Simulation summary

When the (100) surface of Al3As2Sb [Imm2] (10.3 Å film) is calculated with DFT-PBE, the theoretical Eg (direct) is 0.928 eV. We ran DFT-r2SCAN on 1T-SnSSe and found that its theoretical Eg (direct) is 1.648 eV. We ran rSCAN on the (110) surface plane of InSb (13.8 Å film) and found that its theoretical Eg (direct) is 0.754 eV. Measurements on bulk InSb (F-43m) find a band gap of 0.16 eV. We ran DFT (LDA) on a (0001) slab of Si3N4 (about 7 Å thick, with Sb for the outermost N) and found that its theoretical Eg (direct) is 1.477 eV. We ran DFT-HSE06 on the (110) surface of CdO [F-43m] (9.1 Å film) and found that its theoretical Eg (direct) is 1.611 eV. Experiment gives bulk CdO (Fm-3m) a smallest direct gap of 2.2 eV. We ran HSE06@PBE on a free-standing 2D crystal of WSeS [C2/m, #12] (3 layers) and found that its theoretical Eg (direct) is 1.885 eV. Experimentally, WSeS (alloy, P63/mmc) has an optical gap of 1.77 eV (1 layer, micro-photoluminescence peak). When the (010) surface of Al4PAs3 [Cm] (9.9 Å film) is calculated with rSCAN, the theoretical Eg (direct) is 2.173 eV. We ran rev-vdW-DF2 on HfSn3S8 [C2/m, #12] and found that its theoretical Eg (direct) is 0.996 eV. When InP is calculated with GLLB-SC, the theoretical Eg (direct) is 1.485 eV. In the lab, InP (F-43m) shows a band gap of 1.34 eV (zinc blende, 300 K). We ran PBE+D3(BJ) on the (11-20) surface of Ga2PAs [P3m1] (5.9 Å film) and found that its theoretical Eg (direct) is 1.398 eV. As measured, GaP0.5As0.5 (alloy, F-43m) has a smallest direct gap of 2.04 eV (polycrystal, 1e+17 carriers per cm³, 300 K, electroreflectance). We ran DFT-PBE on a (110) slab of InAs (about 9 Å thick, with Sb for the outermost As) and found that its theoretical Eg (direct) is 0.488 eV. We ran DFT-PBE on the (100) surface plane of CdZn2O3 [C2, #5] (10.2 Å film) and found that its theoretical Eg (direct) is 0.737 eV. We ran HSEsol on MgO and found that its theoretical Eg (direct) is 6.421 eV. Experimentally, it has a band gap of 7.77 eV (reflectance). When the (001) surface plane of rock-salt CaSe [Fm-3m, #225] (8.8 Å film) is calculated with HSE06@PBE, the theoretical Eg (direct) is 3.440 eV. Experimentally, bulk CaSe (NaCl type, Fm-3m) has a smallest direct gap of 4.9 eV (single crystal, 2 K, direct gap at X point). When the (101) surface of CdIn2Se4 [I-42m] (5.3 Å film) is calculated with HSE06@PBE, the theoretical Eg (direct) is 2.149 eV. In experiments on bulk CdIn2Se4 (α, P-42m), the smallest direct gap is 1.73 eV (absorption edge). When a sheet of 1T-SnSe2 [P-3m1] (2 layers) is calculated with HSEsol, the theoretical Eg (direct) is 1.562 eV. Measurements on bulk SnSe2 (CdI2 type, P-3m1) find a smallest direct gap of 1.97 eV (single crystal, 77 K, allowed direct transitions, optical absorption edge).